Simulation summary

Crystal; Space group; System; Functional; Remark; Result; measured
AgLiNb₂O₆; R3; in the unit cell of NaLiNb₂O₆; PBEsol; -; "average nearest-neighbor distance ⟨dNN⟩ 1.957 angstrom; avg. NN distance at the Ag site (6 neighbors) 2.490 angstrom"; -
Al₃GaN₄; P-43m; ε_biax = +2% in the (001) plane, all other strains zero; PBEsol; -; calculated smallest direct gap 2.897 eV; Al0.75Ga0.25N (alloy, wurtzite, P63mc): band gap = 5.25 eV (film, 300 K, deep-UV photoluminescence)
InGaAlAs3; P3m1; -; PBEsol; -; volume per atom 24.6 A^3/atom; -
Ge7Se6Te; C2/m; -; LAK; -; volume per atom 26.1 A^3/atom; -
Ge₂S₅Sb₂; Cm; -2% (001) biaxial strain; PBEsol; -; volume per atom 21.7 A^3/atom; -
FeSe₄Ta; P-6m2; ferromagnetic; vdW-DF-cx; doubtful: it includes the strain energy of another functional's geometry; E_f -0.50 eV/atom; -
NbS₈Ta₂W; P-1; -; PBEsol; -; E_f -0.82 eV/atom; -
hcp ruthenium; -; -1.5% (10-10) biaxial strain; PBEsol; -; volume per atom 13.0 A^3/atom; unstrained Ru (P63/mmc): volume = 13.57 Å³/atom (diffraction)
GaLa₂O₆Sc; P2₁/c; in the unit cell of La₂ScInO₆; PBEsol; -; "average nearest-neighbor distance ⟨dNN⟩ 2.144 angstrom; avg. NN distance at the Ga site (6 neighbors) 2.066 angstrom"; -
CdZnSeTe; Pmm2; +1% biaxial strain in the (001) plane; rev-vdW-DF2; -; "strain energy per atom 1.295 meV per atom; avg. in-plane stress (+ = tension) 0.477 GPa"; -
cubic cesium lead bromide; -; uniaxial [110] strain of +2%; PBE; -; calculated smallest direct gap 1.695 eV; -
Li₂O₆PTa; R3; -; PBE; -; CBM effective mass 1.23 mₑ; -
HfSnO4; P21/m; -; PBE; -; CBM effective mass 0.42 mₑ; -
AsBiF₁₂Li₂; P-1; -; SevenNet-l3i5 (machine-learned potential); -; B0 16 GPa; -
MgZnO2; P3m1; at 10 GPa; PET-OMAD-S (machine-learned potential); -; volume per atom 11.1 A^3/atom; -
YTe; P63/mmc; -; PBE; -; "lattice parameter a 4.242 angstrom; lattice parameter c 7.617 angstrom; volumetric mass density 6.057 g/cm3; average nearest-neighbor distance ⟨dNN⟩ 3.102 angstrom"; -
lanthanum phosphate; I4₁/amd; -; PBE0+D3(BJ)-ATM; -; calculated band gap 7.96 eV; LaPO4 (P21/c): optical gap = 8.0 eV (host exciton creation energy near 10 K)
zirconium silicate; Cmmm; -; PBEsol; -; total (electronic + ionic) dielectric constant 27.9; ZrSiO4 (zircon, I41/amd): static permittivity = 12 (293 K)
MoRu₅; P-3m1; -; PBE; -; "volumetric mass density 11.78 g/cm3; average nearest-neighbor distance ⟨dNN⟩ 2.675 angstrom; lattice parameter a 2.738 angstrom; lattice parameter c 26.10 angstrom; avg. NN distance at the Mo site (12 neighbors) 2.736 angstrom"; -
Mo₂NbSe₈W; P3m1; -; GFN1-xTB (tight binding); -; volume per atom 19.0 A^3/atom; -
HfZr2O6; Immm; at 2.5 GPa; LDA; -; "lattice parameter a 3.537 angstrom; cell parameter along the b axis 5.003 angstrom; lattice parameter c 10.61 angstrom; volumetric mass density 8.081 g/cm3; average nearest-neighbor distance ⟨dNN⟩ 2.158 angstrom; smallest first-neighbour distance of hafnium 2.153 angstrom"; -
Au₃KO₂; P-3m1; -; MS2; doubtful: it includes the strain energy of another functional's geometry; E_f -0.16 eV/atom; -
SSe₃SnZr; P3m1; -; PBE+D3(BJ); -; "volumetric mass density 5.425 g/cm3; average nearest-neighbor distance ⟨dNN⟩ 2.660 angstrom; lattice parameter a 3.758 angstrom; lattice parameter c 11.98 angstrom; avg. NN distance at the Zr site (6 neighbors) 2.638 angstrom"; -
ZrSi4GeN8; I-4; -; GFN1-xTB (tight binding); -; CBM effective mass 4.13 mₑ; -